r²SCAN gives Zr2InN (space group P63/mmc) (+1.5% uniaxial strain along [0001]) a cell parameter a of 3.278 Å, a c of 15.12 Å, a mass density of 7.347 g/cc, a mean nearest-neighbor separation of 2.494 Å, a shortest In–X distance (X in the first shell) of 3.148 Å and a largest In–ligand distance in the first coordination shell of 3.278 Å. In experiments on unstrained Zr2InN (MAX phase, P63/mmc), a = 3.27, c = 14.83 Å. In experiments on unstrained Zr2InN (P63/mmc), the density is 7.53 g/cm³ (theoretical density from lattice parameters).
HSE06 predicts that Ba2SrIn2As4 (space group C2/m, no. 12) has a cell parameter a of 16.77 Å, a cell length b of 4.355 Å, a c of 7.907 Å, a mass density of 5.425 g/cc, a mean nearest-neighbor separation of 2.851 Å and a ∠(a, c) of the conventional cell of 109.0 deg.
r²SCAN+D3(BJ) gives 3R-MoSe2 (under uniaxial strain of -0.8% in the [0001] direction) a cell parameter a of 3.307 Å, a c of 19.30 Å, a mass density of 6.920 g/cc, a mean nearest-neighbor separation of 2.526 Å, a shortest Se–X distance (X in the first shell) of 2.526 Å and a largest Se–ligand distance in the first coordination shell of 2.527 Å. As measured, unstrained MoSe2 (2H, P63/mmc) has a density of 6.98 g/cm³. As measured, unstrained MoSe2 (3R, R3m) has a = 3.292, c = 19.392 Å.
r²SCAN predicts that BaAuSn (space group P63/mmc) (+1.5% biaxial strain in the (11-20) plane) has a cell parameter a of 4.749 Å, a c of 10.15 Å, a mass density of 7.713 g/cc, a mean nearest-neighbor separation of 3.039 Å, a shortest Ba–X distance (X in the first shell) of 3.688 Å and a largest Ba–ligand distance in the first coordination shell of 3.784 Å.
PBEsol predicts that YGe3 (space group Cmcm, no. 63) ((010) plane strained biaxially by +2.4%) has a cell parameter a of 4.086 Å, a cell length b of 20.38 Å, a c of 3.969 Å, a mass density of 6.166 g/cc, a mean nearest-neighbor separation of 2.626 Å and a shortest Y–X distance (X in the first shell) of 2.967 Å.
r²SCAN predicts that Li5PS (space group P4/mmm) has a cell parameter a of 4.065 Å, a c of 5.986 Å, a mass density of 1.641 g/cc and a mean nearest-neighbor separation of 2.496 Å.
r²SCAN predicts that TiFeIrGa (space group F-43m, no. 216) has a cell parameter a of 5.956 Å, a mass density of 11.50 g/cc, a mean nearest-neighbor separation of 2.579 Å and an average nearest-neighbor distance around Ga (CN = 8) of 2.579 Å.
r²SCAN predicts that Sr2SbSnAs (space group P2_1/m, no. 11) has a cell parameter a of 7.125 Å, a cell length b of 4.514 Å, a c of 11.29 Å, a mass density of 4.700 g/cc, a mean nearest-neighbor separation of 2.890 Å and a ∠(a, c) of the conventional cell of 107.3 deg.
r²SCAN predicts that CdCN2 (space group R-3m, no. 166) has a cell parameter a of 3.556 Å, a c of 14.58 Å, a mass density of 4.754 g/cc, a mean nearest-neighbor separation of 1.517 Å, a shortest Cd–X distance (X in the first shell) of 2.378 Å and a largest Cd–ligand distance in the first coordination shell of 2.378 Å. In the lab, it shows a = 3.532, c = 14.555 Å (diffraction).
r²SCAN predicts that Ti2PtAl3 (space group P3m1, no. 156) has a cell parameter a of 2.922 Å, a c of 13.12 Å, a mass density of 6.362 g/cc and a mean nearest-neighbor separation of 2.705 Å.
HSE06 predicts that ordered Cd0.75Zn0.25S0.5Te0.5 (space group P3m1, no. 156) has a cell parameter a of 4.323 Å, a c of 14.17 Å, a mass density of 5.226 g/cc, a mean nearest-neighbor separation of 2.551 Å, a shortest Te–X distance (X in the first shell) of 2.661 Å and a largest Te–ligand distance in the first coordination shell of 2.842 Å.
HSE06 predicts that MgIn2SnAs4 (space group I-42m, no. 121) ((001) plane strained biaxially by +1%) has a cell parameter a of 6.162 Å, a c of 11.93 Å, a mass density of 4.929 g/cc, a mean nearest-neighbor separation of 2.631 Å, a shortest Mg–X distance (X in the first shell) of 2.632 Å and a largest Mg–ligand distance in the first coordination shell of 2.632 Å.
r²SCAN gives rock-salt InTe (under uniaxial strain of -2% in the [111] direction) a cell parameter a of 6.217 Å, a mass density of 6.703 g/cc, a mean nearest-neighbor separation of 3.109 Å, a shortest In–X distance (X in the first shell) of 3.109 Å, a largest In–ligand distance in the first coordination shell of 3.109 Å and an average transverse strain of 0.714 %. Experiment gives unstrained InTe (Fm-3m) a = 6.177 Å (298 K). Experiment gives unstrained InTe (I4/mcm) a density of 6.29 g/cm³ (298 K).
r²SCAN gives Ba2TiMnSe6 (space group P-3m1) (+1.5% biaxial strain in the (0001) plane) (remark: not the ground state) a cell parameter a of 7.156 Å, a c of 6.011 Å, a mass density of 5.303 g/cc, a mean nearest-neighbor separation of 2.709 Å, a shortest Ti–X distance (X in the first shell) of 2.556 Å and a largest Ti–ligand distance in the first coordination shell of 2.556 Å.
r²SCAN predicts that FeB (space group P-6m2, no. 187) ((11-20) plane strained biaxially by +0.75%) has a cell parameter a of 2.643 Å, a c of 2.694 Å, a mass density of 6.837 g/cc, a mean nearest-neighbor separation of 2.030 Å, a shortest Fe–X distance (X in the first shell) of 2.030 Å and a largest Fe–ligand distance in the first coordination shell of 2.035 Å. When unstrained FeB (orthorhombic, Pnma) is measured, the density is 6.73 g/cm³.
r²SCAN predicts that MoN (space group P6_3/mmc, no. 194) (under uniaxial strain of +0.75% in the [0001] direction) has a cell parameter a of 2.840 Å, a c of 11.48 Å, a mass density of 9.108 g/cc, a mean nearest-neighbor separation of 2.160 Å, a shortest Mo–X distance (X in the first shell) of 2.140 Å and a largest Mo–ligand distance in the first coordination shell of 2.219 Å. As measured, unstrained MoN (hexagonal) has a density of 9.2 g/cm³ (298 K).